First-principles data

HISS predicts that a (1 0 0) slab of NbNi2Al5 (No. 139) (t_film = 3.9 Å) (remark: doubtful: it includes the strain energy of another functional's geometry) has a surface energy per unit area of 2.02 J/m².
DFT-HSE06 predicts that niobium on the zirconium site (site 1 of 3) in Zr5TiN6 (No. 12) (1 in every 15 substituted) has a density of states N(E) averaged over approximately EF ± 0.4 eV of 0.321 states/eV per atom.
r²SCAN+D3(BJ) predicts that 4H-PbI2 (P63mc) has a cell volume per atom of 43.0 Å³ per atom. When it is measured, the volume is 41.84 Å³/atom (diffraction).
PBEsol+DMFT gives Ru2Co8In5Ga (I4/mmm) a largest persistent d-electron local moment in the paramagnet of 0.809 μ_B, a largest instantaneous d-electron local moment of 1.594 μ_B and a QP mass enhancement of 2.125.
DFT-r2SCAN gives gallium on the germanium site (site 1 of 2) in Fe2AlGe (No. 221) (1 in every 8 substituted) (remark: doubtful: the cells may be in different spin or electronic states, so their differences needn't come from the stated change) a density of states N(E) averaged over approximately EF ± 0.4 eV of 0.521 states/eV per atom.
PET-OMat-S (machine-learned potential) gives MoWCoNi4Cu (No. 107) an enthalpy of formation of 0.17 eV/atom.
DFT (LDA) gives a (0 0 1) slab of MgY2 (No. 63) (t_film = 13.5 Å) (remark: doubtful: it includes the strain energy of another functional's geometry) a surface energy per unit area of 1.06 J/m².
r²SCAN+D4 predicts that a neutral native gallium interstitial in ordered Ga0.75Al0.25As (No. 4) (pure-element reservoirs, 64-atom supercell) (remark: doubtful: it includes the strain energy of another functional's geometry) has a ΔEf of 2.42 eV.
DFT-PBEsol gives a (10-10) slab of Mg4Au3In (No. 166) (t_film = 4.1 Å) a surface energy per unit area of 0.96 J/m².
PET-OMAD-S (machine-learned potential) predicts that ordered Ta0.5Nb0.5Te4 (No. 89) has a cell volume per atom of 28.8 Å³ per atom.
DD-RSH-CAM gives ScSi2NbO8 (No. 82) a theoretical width of the largest electronic gap close to EF of 5.567 eV and a theoretical HOMO-LUMO energy gap ΔEHL of 5.567 eV.
DFT-HSE06 predicts that the (110) surface of PdAuIn2 (Fm-3m) (4.7 Å film) has a theoretical band gap of 0.00 eV.
HISS gives a (11-20) slab of Ga2Al2NP3 (No. 160) (t_film = 9.2 Å) a theoretical band gap of 2.24 eV.
DFT-HSE06 predicts that a (1 0 0) slab of Rb2NiBr5 (No. 107) (t_film = 14.9 Å) has an E_vac − E_CBM of 5.90 eV.
AM05 gives CsMgInAs2 (C2/m) a me* of 0.16 m0.
DFT-r2SCAN predicts that yttrium on the molybdenum site in α-MoB2 (No. 191) (1 in every 8 substituted) has a density of states N(E) averaged over approximately EF ± 0.4 eV of 0.424 states/eV per atom.
DFT (LDA) gives a (1 0 0) slab of TlFeSe2 (No. 12) (t_film = 10.3 Å) (remark: not the ground state; doubtful) a theoretical band gap of 0.00 eV. Experimentally, bulk TlFeSe2 (C2/m) has a band gap of 0.68 eV (electrical conductivity vs temperature).
DFT-r2SCAN predicts that SrIrSiGe2 (No. 42) has a cell volume per atom of 19.6 Å³ per atom.
DFT-HSE06 predicts that a (0 0 1) slab of NiV2O6 (No. 15) (t_film = 5.3 Å) has a magnetization M of 0.22 Bohr magnetons per atom.
SOGGA gives MgCd2CuO4 (No. 65) a cell volume per atom of 11.7 Å³ per atom.
PET-OMat-S (machine-learned potential) gives Cu substituting for Co (next to 4 Co and 8 Pt) in FeCo3Pt4 (I4/mmm) (1 in 12) a substitutional energy of 0.04 eV.
DFT-PBEsol gives a neutral La interstitial in LaRuCoB2 (I-4m2) (25-atom cell, from the pure elements) a ΔEf of 3.80 eV.
DFT-PBEsol gives Ge substituting for Ga in perovskite YGaO3 (Pnma) (1 in 8) a substitutional energy of 2.54 eV.
DFT-HSE06 predicts that the (001) surface of BaTiS4 (C2/c) (8.3 Å film) has an ionization potential (IP) of 5.73 eV.
DFT-PBEsol gives a neutral cobalt-site vacancy in Co2GaGe2 (No. 164) (pure-element reservoirs, 30-atom supercell) a ΔEf of 0.82 eV.
N12-SX predicts that MoP2 (No. 36) has a density of states N(E) averaged over approximately EF ± 0.4 eV of 0.126 states/eV per atom.
DFT-r2SCAN gives neutral gallium on the strontium site in SrRhAuGa2 (No. 129) (pure-element reservoirs, 30-atom supercell) a ΔEf of 2.78 eV.
DFT-r2SCAN gives Zn substituting for Mg in MgPt2Ga (I4/mmm) (1 in 8) a substitutional energy of 0.75 eV.
DFT-r2SCAN gives the (10-10) surface of MgRh3In2 (P-3m1) (15.5 Å film) a work function φ of 4.34 eV.
DFT-PBEsol predicts that Ta2S3 (P21/m) has a cell volume per atom of 17.1 Å³ per atom.
DFT-PBEsol predicts that the (110) surface of CrMnIrSi (F-43m) (4.1 Å film) has a surface energy per unit area of 2.71 J/m².
r²SCAN+SOC gives beta-MoGe2 (No. 139) a density of states N(E) averaged over approximately EF ± 0.2 eV of 0.156 states/eV per atom and a Fermi-surface average of vF of 4.182 10⁵ m/s.